First-principles data

compound & symmetry & system & theory & remark & result & experiment \\
\hline
GaInTeS$_{2}$ & Cmc2$_{1}$ & - & BEEF-vdW & - & hole mass (harmonic mean over directions) 0.755 m_e; energy of mixing from InGaTe3 and InGaS3 in the Cmc21 structure 4.063 meV/atom & - \\
AlCuSe$_{2}$ & P4$_{2}$/m & - & DFT (PBEsol) & - & mean electronic relative permittivity 5.814; long-wavelength refractive index (mean over directions) 2.411; birefringence (extraordinary less ordinary index) 0.178 & AlCuSe2 (chalcopyrite, I-42d): electronic permittivity = 6.3 (from refractive index squared), refractive index = 2.6 \\
MgMoTeO6 & P312 & - & PBEsol+SOC & - & hole mass (harmonic mean over directions) 1.196 m_e & - \\
D022 Ni$_{3}$W & - & - & hybrid DFT (HSE06) & doubtful: it includes the strain energy of another functional's geometry & formation energy 0.1 eV per atom & - \\
PtNiF$_{6}$ & R$\bar{3}$ & biaxially strained by -0.75% in the (10$\bar{1}$0) plane & DFT (r2SCAN) & - & lowest optical phonon at the zone centre (negative if imaginary) 162.8 cm⁻¹ & - \\
AuVNb$_{2}$ & Ama2 & - & DFT (PBEsol) & - & calculated band gap 0.0 eV & - \\
TeSeO$_{6}$ & R$\bar{3}$ & uniaxially strained by -1.2% along [0001] & DFT (PBEsol) & - & lowest optical phonon at the zone centre (negative if imaginary) 210.1 cm⁻¹ & - \\
In$_{2}$BSb$_{3}$ & P3m1 & - & DFT (r2SCAN) & - & volume 29 Å³ per atom & - \\
CaRaSe$_{2}$ & R$\bar{3}$m & - & SOGGA & - & volume 31 Å³ per atom & - \\
3R-NbS$_{2}$ & - & strained +2.25% in shear between [11$\bar{2}$0] and [1$\bar{1}$00] & HSE06+D3(BJ) & - & calculated band gap 0.0 eV & unstrained NbS2 (P63/mmc): band gap = 0 eV (a metal, no gap) \\
WIn$_{6}$O$_{12}$ & R$\bar{3}$ & - & DFT (r2SCAN) & - & static dielectric constant 36 & - \\
Nb$_{2}$V$_{2}$CN$_{3}$ & Amm2 & - & DFT (r2SCAN) & - & density of states within about 0.2 eV of the Fermi level 0.511 states/eV per atom & - \\
SnMgO$_{3}$ & C2/m & - & r²SCANh & - & calculated smallest direct gap 3.834 eV & - \\
Nb$_{3}$C$_{2}$P & P6$_{3}$/mmc & - & PET-MAD-S 1.6 (machine-learned potential) & - & volume 13 Å³ per atom & - \\
NaCl-type SrS & - & uniaxially strained by +0.8% along [111] & DFT (PBEsol) & - & volume 27 Å³ per atom & unstrained SrS (Fm-3m): volume = 27.27 Å³/atom (diffraction) \\
Al$_{3}$BN$_{3}$P & P3m1 & - & DFT (PBEsol) & - & lowest optical phonon at the zone centre (negative if imaginary) 135.0 cm⁻¹ & - \\